BaYAs (I4/mmm), -2% biaxial strain in the (110) plane by AM05 -> atomic volume 26.6 Å3/atom
BCIn (P$\bar{6}$m2) by GGA-PBE -> atomic volume 12.5 Å3/atom
CoO₆Sr₂W (Fm3̄m) by PET-OMat-S (machine-learned potential) -> atomic volume 12.9 Å3/atom; vs experimental value: CoO6Sr2W (P21/c): volume = 12.39 Å³/atom (diffraction)
Al$_2$As$_2$In$_2$PSb (P1), P1 order with 67% unlike pairs by GGA-PBE -> atomic volume 27.0 Å3/atom
wurtzite indium monoantimonide by LAK -> atomic volume 37.7 Å3/atom; vs experimental value: InSb (F-43m): volume = 33.85 Å³/atom (diffraction)
MgS$_2$SeZn$_2$ (P3m1), at 1 GPa by GGA-PBEsol -> atomic volume 21.1 Å3/atom
Mo$_2$SSe$_3$ (P3m1), +0.75% biaxial strain in the (0001) plane by DFT-LDA -> atomic volume 18.9 Å3/atom
SbScSe$_3$ (R3m) by PET-OMAD-S+D3(BJ) (machine-learned potential) -> atomic volume 23.3 Å3/atom
O$_3$SnTi (Amm2), at 2.5 GPa by r2SCAN meta-GGA -> atomic volume 12.4 Å3/atom
Ca$_3$GeS (Imma) by r2SCAN meta-GGA -> atomic volume 28.4 Å3/atom
LiCuInS3 (Imm2), at 4.5 GPa by GGA-PBEsol -> atomic volume 17.4 Å3/atom
Al (Fm-3m) by r2SCAN meta-GGA -> atomic volume 15.9 Å3/atom; vs experimental value: volume = 16.60 Å³/atom (diffraction)
cubic scandium(III) nitride, -0.8% uniaxial strain along [110] by GGA-PBEsol -> atomic volume 11.1 Å3/atom; vs experimental value: unstrained ScN (Fm-3m): volume = 10.94 Å³/atom (diffraction)
Ag4Cr3NiO8 (P2/m) by PBE+U -> atomic volume 11.7 Å3/atom
MoFe2B4 (Immm), -1.5% uniaxial strain along [010] by GGA-PBEsol -> atomic volume 8.1 Å3/atom; vs experimental value: unstrained MoFe2B4 (Immm): volume = 8.47 Å³/atom (diffraction)
LiNaSi$_2$ (Imm2), at 6 GPa by GGA-PBE -> atomic volume 20.0 Å3/atom